DFT results

Within GGA-PBEsol, Mn2OS [P21/m] (-2.4% biaxial strain in the (100) plane, other dimensions held) is found to have a highest spin moment of any atom of 3.841 Bohr magnetons and a mean biaxial stress (tension positive) of -5.973 GPa.

Ba2MnAs2O8 [C2/m] was studied in r²SCAN, where its highest spin moment of any atom equals 4.530 Bohr magnetons.

Within r²SCAN, PbFe2ZrO6 [R3] (uniaxial strain ε = +2% along [0001]) is found to have a highest spin moment of any atom of 3.994 Bohr magnetons.

Ba2FeTaO6 [Fm-3m] was studied in HSE06, where its highest spin moment of any atom equals 4.230 Bohr magnetons.

SrMn2As2 [P-3m1] (biaxially strained by -0.8% in the (0001) plane) was studied in BLYP, where its highest spin moment of any atom equals 3.878 Bohr magnetons. Measurements on SrMn2As2 (P-3m1) find an ordered moment of 3.6 μB (for Mn, give or take 0.2, at 5 K, by neutron diffraction, on a single crystal).

NbVO4 [Cmmm] was studied in HSE06, where its highest spin moment of any atom equals 1.847 Bohr magnetons.

ordered TiCl1.5I1.5 [Pm] (uniaxial strain ∥ [010]: +2.25%, transverse dimensions constant) was studied in vdW-DF-cx, where its highest spin moment of any atom equals 0.001 Bohr magnetons, its strain energy equals 2.446 meV/atom and its uniaxial stress σ (positive in tension) equals 1.338 GPa.

Within GGA-PBEsol, cubic Laves phase DyAl2 is found to have a highest spin moment of any atom of 4.781 Bohr magnetons. In the lab, DyAl2 (Fd-3m) shows an ordered moment of 9.5 μB (C15, for Dy, neutron diffraction).

Within WC, LiCaTiH6 [F-43m] (same cell size and shape as LiSrTiH6) is found to have a highest spin moment of any atom of 0.506 Bohr magnetons.

Bi2FeAlO6 [R3] ((0001)-plane biaxial strain: +1.5%, cell clamped out of plane) was studied in LDA, where its highest spin moment of any atom equals 4.083 Bohr magnetons.

VFeB [P-62m] was studied in MS2 (remark: doubtful), where its highest spin moment of any atom equals 0.517 Bohr magnetons.

Sr3Fe2TeO9 [P-3m1] was studied in r²SCAN, where its highest spin moment of any atom equals 3.960 Bohr magnetons.

Within r²SCAN, MnSnCl6 [R3] is found to have a highest spin moment of any atom of 4.405 Bohr magnetons.

Li4Mn3O8 [R-3m] was studied in r²SCAN, where its highest spin moment of any atom equals 2.900 Bohr magnetons.

Within GGA-PBEsol, spinel MnGa2O4 (uniaxial strain ε = -1.5% along [110]) is found to have a highest spin moment of any atom of 4.331 Bohr magnetons, a strain energy of 1.460 meV/atom and a uniaxial stress σ (positive in tension) of -2.735 GPa. In the lab, MnGa2O4 (spinel, Fd-3m) shows an ordered moment of 3.6 μB (for Mn, Mn2+ on tetrahedral A sites, neutron diffraction).

Within GGA-PBEsol, Ba2CoB6O12 [R-3] is found to have a highest spin moment of any atom of 2.535 Bohr magnetons.

NiO [R-3m] was studied in PBEsol+U, where its highest spin moment of any atom equals 1.694 Bohr magnetons. Experimentally, NiO (R-3m) has an ordered moment of 1.8 μB (NaCl type, rhombohedrally distorted, for Ni).

Within GGA-PBEsol, Cu2CoMnO4 [I-4m2] (biaxially strained by +0.5% in the (001) plane) is found to have a highest spin moment of any atom of 3.578 Bohr magnetons, a strain energy of 0.397 meV/atom and a mean biaxial stress (tension positive) of 1.506 GPa.

rhombohedral BiFeO3 (uniaxial strain ε = +2% along [0001]) was studied in SCAN, where its highest spin moment of any atom equals 3.958 Bohr magnetons. As measured, unstrained BiFeO3 (R3c) has an ordered moment of 3.75 μB (for Fe).

NaMnRuO4 [P4322] was studied in r²SCAN, where its highest spin moment of any atom equals 4.470 Bohr magnetons.

CrAuO2 [R-3m] (under 10 GPa pressure) was studied in LDA, where its highest spin moment of any atom equals 2.708 Bohr magnetons.

Ba3NiGe5O14 [P321] was studied in r²SCAN, where its highest spin moment of any atom equals 1.700 Bohr magnetons.

Rb7VAs4 [Pmn21] was studied in GGA-PBE, where its highest spin moment of any atom equals 0.000 Bohr magnetons.

Sr2FeGaO5 [Fmmm] was studied in r²SCAN, where its highest spin moment of any atom equals 4.000 Bohr magnetons.

Within AM05, NaFeO2 [C2/m] ((001)-plane biaxial strain: +2%, cell clamped out of plane) is found to have a highest spin moment of any atom of 3.650 Bohr magnetons, a strain energy of 8.159 meV/atom and a mean biaxial stress (tension positive) of 5.848 GPa. In experiments on unstrained NaFeO2 (β, Pna21), the ordered moment is 4.2 μB (for Fe, 290 K).

SrCoB3O7 [Cmme] was studied in PBE+U, where its highest spin moment of any atom equals 3.080 Bohr magnetons.

H2NiO2 [P3m1] was studied in HSE06 (remark: not the ground state), where its highest spin moment of any atom equals 1.711 Bohr magnetons. As measured, H2NiO2 (beta, brucite type, P-3m1) has an ordered moment of 2 μB (powder, for Ni, neutron diffraction).

Co2FeTl [Fm-3m] (same cell size and shape as Co2FeAl) was studied in GGA-PBEsol, where its highest spin moment of any atom equals 2.678 Bohr magnetons.

Within HSEsol, a sheet of NiIBr (+2% biaxial strain in its plane) is found to have a highest spin moment of any atom of 1.502 Bohr magnetons.

KRbMn2F6 [Fm-3m] (biaxially strained by +1.5% in the (001) plane) was studied in GGA-PBEsol, where its highest spin moment of any atom equals 4.855 Bohr magnetons.

Zr2Ru5FeB2 [P4/mbm] was studied in GGA-PBE, where its highest spin moment of any atom equals 2.700 Bohr magnetons.

BaMn9Sn4 [I4/mcm] was studied in GGA-PBE, where its highest spin moment of any atom equals 2.960 Bohr magnetons.